Q: What does DFT-LDA give for LaYO3 [P-3m1] (-1.6% biaxial strain in the (0001) plane)?
A: The length of lattice vector a is 3.692 angstrom, the unit-cell parameter c is 11.89 angstrom, the volumetric mass density is 6.527 g/cm3, the average nearest-neighbor distance ⟨dNN⟩ is 2.295 angstrom, the min. La–1NN distance is 2.259 angstrom and the maximum first-shell bond length around lanthanum is 2.624 angstrom.

Task: estimate the r²SCAN result for wurtzite SiGe [P63mc].
Answer: length of lattice vector a 3.903 angstrom, unit-cell parameter c 6.452 angstrom, volumetric mass density 3.929 g/cm3, average nearest-neighbor distance ⟨dNN⟩ 2.396 angstrom, min. Si–1NN distance 2.396 angstrom and maximum first-shell bond length around silicon 2.413 angstrom

Task: estimate the GGA-PBE result for B2 IrAl (under 8 GPa).
Answer: length of lattice vector a 2.984 angstrom, volumetric mass density 13.70 g/cm3, average nearest-neighbor distance ⟨dNN⟩ 2.584 angstrom, min. Ir–1NN distance 2.584 angstrom, maximum first-shell bond length around iridium 2.584 angstrom and ΔV/V -3.165 %
Measurements on IrAl (Pm-3m) at ambient pressure find a = 2.987 Å. Measurements on IrAl (Pm-3m) at ambient pressure find a density of 13.709 g/cm³ (X-ray).

Task: estimate the GGA-PBE result for In2GaAlO6 [R3] (+1.5% [0001] uniaxial strain).
Answer: length of lattice vector a 5.214 angstrom, unit-cell parameter c 14.44 angstrom, volumetric mass density 6.186 g/cm3, average nearest-neighbor distance ⟨dNN⟩ 1.987 angstrom, min. In–1NN distance 2.129 angstrom and maximum first-shell bond length around indium 2.334 angstrom

Task: estimate the GGA-PBE result for HfWO5 [I4mm] (under 1.5 GPa).
Answer: length of lattice vector a 5.323 angstrom, unit-cell parameter c 9.602 angstrom, volumetric mass density 5.400 g/cm3, average nearest-neighbor distance ⟨dNN⟩ 1.874 angstrom, min. O–1NN distance 1.821 angstrom and maximum first-shell bond length around oxygen 2.021 angstrom

Task: estimate the GGA-PBE result for AuCuSn2 [P-6m2] (-1.6% isotropic strain within the (0001) plane).
Answer: length of lattice vector a 4.241 angstrom, unit-cell parameter c 10.85 angstrom, volumetric mass density 9.783 g/cm3, average nearest-neighbor distance ⟨dNN⟩ 2.688 angstrom, min. Cu–1NN distance 2.506 angstrom and maximum first-shell bond length around copper 2.750 angstrom

Q: What does GGA-PBEsol give for ordered Sc0.6In0.4N [I4/mmm]?
A: The length of lattice vector a is 3.213 angstrom, the unit-cell parameter c is 22.80 angstrom, the volumetric mass density is 6.133 g/cm3 and the average nearest-neighbor distance ⟨dNN⟩ is 2.232 angstrom.

Q: What does GGA-PBE give for ordered Si0.5Ge0.3Sn0.2 [R3m] (+1.5% isotropic strain within the (0001) plane)?
A: The length of lattice vector a is 4.142 angstrom, the unit-cell parameter c is 50.07 angstrom, the volumetric mass density is 3.990 g/cm3, the average nearest-neighbor distance ⟨dNN⟩ is 2.472 angstrom, the min. Sn–1NN distance is 2.599 angstrom and the maximum first-shell bond length around tin is 2.628 angstrom.

Q: What does GGA-PBE give for ScPb2NbO6 [Pmm2]?
A: The length of lattice vector a is 4.014 angstrom, the unit-cell edge length b is 8.098 angstrom, the unit-cell parameter c is 4.441 angstrom, the volumetric mass density is 7.458 g/cm3 and the average nearest-neighbor distance ⟨dNN⟩ is 2.041 angstrom.

Q: What does GGA-PBE give for Nb2MnSi6 [C222] (+2% isotropic strain within the (001) plane)?
A: The length of lattice vector a is 4.725 angstrom, the unit-cell edge length b is 8.383 angstrom, the unit-cell parameter c is 6.475 angstrom, the volumetric mass density is 5.299 g/cm3, the average nearest-neighbor distance ⟨dNN⟩ is 2.521 angstrom and the min. Nb–1NN distance is 2.562 angstrom.

Task: estimate the GGA-PBEsol result for Cd3S2Se [P2/m] (-0.8% isotropic strain within the (001) plane).
Answer: length of lattice vector a 6.672 angstrom, unit-cell edge length b 3.842 angstrom, unit-cell parameter c 9.584 angstrom, volumetric mass density 6.495 g/cm3, average nearest-neighbor distance ⟨dNN⟩ 2.709 angstrom and min. Cd–1NN distance 2.681 angstrom

Task: estimate the PBE+D3(BJ) result for bayerite H3AlO3 [P21/c] (-2% biaxial strain in the (100) plane).
Answer: length of lattice vector a 4.747 angstrom, unit-cell edge length b 8.485 angstrom, unit-cell parameter c 4.963 angstrom, volumetric mass density 2.672 g/cm3, average nearest-neighbor distance ⟨dNN⟩ 1.110 angstrom and min. O–1NN distance 0.981 angstrom
Experimentally, unstrained H3AlO3 (gibbsite, P21/c) has a density of 2.42 g/cm³ (X-ray density).

Q: What does PBE+U give for Eu5Co2C6 [R-3m]?
A: The length of lattice vector a is 5.509 angstrom and the unit-cell parameter c is 26.07 angstrom.

Task: estimate the GGA-PBE result for Pb2HfTiO6 [P4mm].
Answer: length of lattice vector a 4.029 angstrom, unit-cell parameter c 8.513 angstrom, volumetric mass density 8.853 g/cm3, average nearest-neighbor distance ⟨dNN⟩ 2.078 angstrom, min. O–1NN distance 1.788 angstrom and maximum first-shell bond length around oxygen 2.059 angstrom

Q: What does GGA-PBE give for Ti7NiSi8 [Cm] (at 8 GPa)?
A: The length of lattice vector a is 9.789 angstrom, the unit-cell edge length b is 7.139 angstrom, the unit-cell parameter c is 6.403 angstrom, the volumetric mass density is 4.590 g/cm3, the average nearest-neighbor distance ⟨dNN⟩ is 2.431 angstrom and the min. Si–1NN distance is 2.354 angstrom.

Q: What does GGA-PBEsol give for Ru2CoPdSi8 [R3m]?
A: The length of lattice vector a is 3.786 angstrom, the unit-cell parameter c is 41.73 angstrom, the volumetric mass density is 5.696 g/cm3, the average nearest-neighbor distance ⟨dNN⟩ is 2.373 angstrom, the min. Si–1NN distance is 2.232 angstrom and the maximum first-shell bond length around silicon is 2.720 angstrom.

Task: estimate the r²SCAN result for YNbCoAu [Amm2].
Answer: length of lattice vector a 3.992 angstrom, unit-cell edge length b 3.374 angstrom, unit-cell parameter c 11.16 angstrom, volumetric mass density 9.672 g/cm3, average nearest-neighbor distance ⟨dNN⟩ 2.655 angstrom and min. Y–1NN distance 2.627 angstrom

Q: What does GGA-PBEsol give for ordered PbSe0.5Te0.5 [R-3m] (+2% isotropic strain within the (0001) plane)?
A: The length of lattice vector a is 4.524 angstrom, the unit-cell parameter c is 21.23 angstrom, the volumetric mass density is 8.219 g/cm3, the average nearest-neighbor distance ⟨dNN⟩ is 3.122 angstrom, the min. Pb–1NN distance is 3.088 angstrom and the maximum first-shell bond length around lead is 3.225 angstrom.

Q: What does GGA-PBEsol give for Ta5NbN6 [Cm] (+2% [100] uniaxial strain)?
A: The length of lattice vector a is 10.36 angstrom, the unit-cell edge length b is 5.774 angstrom, the unit-cell parameter c is 5.183 angstrom, the volumetric mass density is 13.21 g/cm3, the average nearest-neighbor distance ⟨dNN⟩ is 2.079 angstrom and the min. Nb–1NN distance is 2.164 angstrom.

Task: estimate the PBE+U result for Rb4K2Mn2O5 [P42/mnm].
Answer: length of lattice vector a 6.980 angstrom and unit-cell parameter c 12.67 angstrom

Q: What does PBE+D3(BJ) give for Pt2SSe3 [Pm]?
A: The length of lattice vector a is 4.787 angstrom, the unit-cell edge length b is 3.723 angstrom, the unit-cell parameter c is 6.449 angstrom, the volumetric mass density is 9.523 g/cm3 and the average nearest-neighbor distance ⟨dNN⟩ is 2.466 angstrom.

Q: What does GGA-PBE give for CuMnSb [I-4m2]?
A: The length of lattice vector a is 4.317 angstrom, the unit-cell parameter c is 6.064 angstrom, the volumetric mass density is 7.059 g/cm3, the average nearest-neighbor distance ⟨dNN⟩ is 2.638 angstrom, the min. Sb–1NN distance is 2.638 angstrom and the maximum first-shell bond length around antimony is 2.638 angstrom.

Task: estimate the PBE+D3(BJ) result for In4Ga4SSe7 [P3m1] (under 4 GPa).
Answer: length of lattice vector a 3.784 angstrom, unit-cell parameter c 30.81 angstrom, volumetric mass density 5.751 g/cm3, average nearest-neighbor distance ⟨dNN⟩ 2.508 angstrom, min. Se–1NN distance 2.465 angstrom and maximum first-shell bond length around selenium 2.593 angstrom

Task: estimate the GGA-PBE result for Be3AlPBi2 [P-6m2] (under 8 GPa).
Answer: length of lattice vector a 3.680 angstrom, unit-cell parameter c 10.78 angstrom, volumetric mass density 6.606 g/cm3, average nearest-neighbor distance ⟨dNN⟩ 2.313 angstrom, min. P–1NN distance 2.043 angstrom and maximum first-shell bond length around phosphorus 2.124 angstrom

Q: What does GGA-PBE give for GeSiN2O [P21] (+1.5% isotropic strain within the (100) plane)?
A: The length of lattice vector a is 5.380 angstrom, the unit-cell edge length b is 5.102 angstrom, the unit-cell parameter c is 5.511 angstrom, the volumetric mass density is 3.567 g/cm3, the average nearest-neighbor distance ⟨dNN⟩ is 1.712 angstrom and the min. Si–1NN distance is 1.643 angstrom.

Task: estimate the GGA-PBE result for Hg2ZnTe3 [Imm2] (-0.75% uniaxial strain along [100]).
Answer: length of lattice vector a 4.551 angstrom, unit-cell edge length b 13.76 angstrom, unit-cell parameter c 6.540 angstrom, volumetric mass density 6.890 g/cm3, average nearest-neighbor distance ⟨dNN⟩ 2.746 angstrom and min. Te–1NN distance 2.677 angstrom

Q: What does GGA-PBEsol give for Ba3ZrSn2O9 [P4/mmm] (under 4 GPa)?
A: The length of lattice vector a is 4.128 angstrom, the unit-cell parameter c is 12.31 angstrom, the volumetric mass density is 7.000 g/cm3, the average nearest-neighbor distance ⟨dNN⟩ is 2.223 angstrom, the min. O–1NN distance is 2.038 angstrom and the maximum first-shell bond length around oxygen is 2.076 angstrom.

Task: estimate the PBE+D3(BJ) result for TaWMo2S8 [Pmm2] (+0.8% uniaxial strain along [001]).
Answer: length of lattice vector a 3.187 angstrom, unit-cell edge length b 11.95 angstrom, unit-cell parameter c 5.577 angstrom, volumetric mass density 6.356 g/cm3, average nearest-neighbor distance ⟨dNN⟩ 2.413 angstrom and min. S–1NN distance 2.408 angstrom

Q: What does PBE+U give for CdFe2TiO6 [R3]?
A: The length of lattice vector a is 5.248 angstrom and the unit-cell parameter c is 14.13 angstrom.

Task: estimate the GGA-PBEsol result for rhombohedral BiFeO3 [R3c] (-1% uniaxial strain along [0001]).
Answer: length of lattice vector a 5.555 angstrom, unit-cell parameter c 13.50 angstrom, volumetric mass density 8.642 g/cm3, average nearest-neighbor distance ⟨dNN⟩ 2.012 angstrom, min. O–1NN distance 1.937 angstrom and maximum first-shell bond length around oxygen 2.433 angstrom
As measured, unstrained BiFeO3 (R3c) has a density of 8.38 g/cm³ (bulk). As measured, unstrained BiFeO3 (rhombohedral perovskite, R3c) has a = 5.574, c = 13.858 Å (powder, calcined at 860 C, multiphase sample, XRD Rietveld).

Q: What does GGA-PBE give for gamma-brass (Cu5Zn8)?
A: The length of lattice vector a is 8.883 angstrom, the volumetric mass density is 7.966 g/cm3, the average nearest-neighbor distance ⟨dNN⟩ is 2.547 angstrom, the min. Cu–1NN distance is 2.537 angstrom and the maximum first-shell bond length around copper is 2.827 angstrom.
In the lab, it shows a = 8.86 Å (γ, cI52).

Task: estimate the GGA-PBE result for Al5N2PAs2 [R3m] (-1.6% uniaxial strain along [0001]).
Answer: length of lattice vector a 3.657 angstrom, unit-cell parameter c 44.72 angstrom, volumetric mass density 3.307 g/cm3, average nearest-neighbor distance ⟨dNN⟩ 2.133 angstrom, min. As–1NN distance 2.347 angstrom and maximum first-shell bond length around arsenic 2.424 angstrom